| Crystal | Space group | System | Functional | Volume per atom [A^3/atom] | experiment |
|---|---|---|---|---|---|
| AgAu2Zn | P4/mmm, No. 123 | - | TM | 16 | - |
| NbO | Pm-3m | -1% uniaxial strain along [111] | LAK | 13 | unstrained NbO (Pm-3m): volume 12.44 Å³/atom (diffraction) |
| FrOsF6 | R-3m | - | r²SCAN+D3(BJ)-ATM | 19 | - |
| VMo2NbC4 | Cmmm | - | DFT-HSE06 | 10 | - |